DFT results

## ordered InAs₀.₇₅P₀.₂₅ in P4̄3m, +1.6% biaxial strain parallel to (001)
PET-OMat-S (machine-learned potential) results
remark: without LO-TO splitting
highest optical phonon frequency at Γ: 273 cm-1

## HfTi2CN2 in P-3m1
PET-OMat-S (machine-learned potential) results
G_VRH: 164.8 GPa
Young's modulus E in the Hill approximation: 404.4 GPa
elastic modulus C11: 464.0 GPa
elastic modulus C12: 137.5 GPa
elastic modulus C13: 142.7 GPa
elastic modulus C33: 448.8 GPa

## Ag2CuSn in Pmm2, +0.5% uniaxial strain along [001]
r²SCAN results
unit cell dimension a: 4.616 Å
b-axis length: 5.995 Å
cell parameter along the c axis: 5.020 Å
density: 9.516 g/cm3
average nearest-neighbour interatomic distance: 2.841 Å
smallest first-neighbour distance of copper: 2.833 Å

## ordered CdS₀.₇₅Se₀.₂₅ in P4̄3m, uniaxial [110] strain of -2%
PET-OMAD-S (machine-learned potential) results
mean atomic volume: 25.4 Å3/atom

## MoFeNi2P2 in Amm2, -2% biaxial strain in the (001) plane
GGA-PBEsol results
d_max from Fe to its first coordination shell: 2.705 Å
out-of-plane strain ε⊥ for the (001) orientation: 2.091 %

## ordered W₀.₅Mo₀.₅S₂ in R3m
DFT-LDA results
hole effective mass (harmonic mean over directions): 0.640 m_e

## GeSb₂S₄ in R3m
rev-vdW-DF2 results
relative energy vs. the I4̄m2 polymorph: -48.64 meV/atom

## MoSn2 in I4/mmm
MACE-MPA-0 (machine-learned potential) results
G_VRH: 42.20 GPa
Young's modulus E in the Hill approximation: 111.0 GPa
elastic modulus C11: 131.0 GPa
elastic modulus C12: 98.19 GPa
elastic modulus C13: 75.63 GPa
elastic modulus C33: 143.7 GPa

## H₂NiO₂ in P3̄m1
rev-vdW-DF2 results
elastic modulus C44: 35.90 GPa
highest spin magnetic moment among all atomic sites: 1.587 Bohr magnetons
Hill-averaged Poisson ratio: 0.239
experimental value: ordered moment 2 μB (beta, brucite type, powder, for Ni, neutron diffraction)

## ferroelectric lithium tantalate in R3c, uniaxial [112̄0] strain of +0.75%
r²SCAN results
remark: without LO-TO splitting
highest optical phonon frequency at Γ: 916 cm-1

## VAlCd₄O₈ in P2/m
SevenNet-l3i5 (machine-learned potential) results
mean atomic volume: 12.0 Å3/atom

## ordered Ge₀.₅Sn₀.₂₅Si₀.₂₅O₂ in Immm, -2.4% equibiaxial strain in (010), other strain components zero
GGA-PBEsol results
remark: doubtful
E_strain: 25.05 meV/atom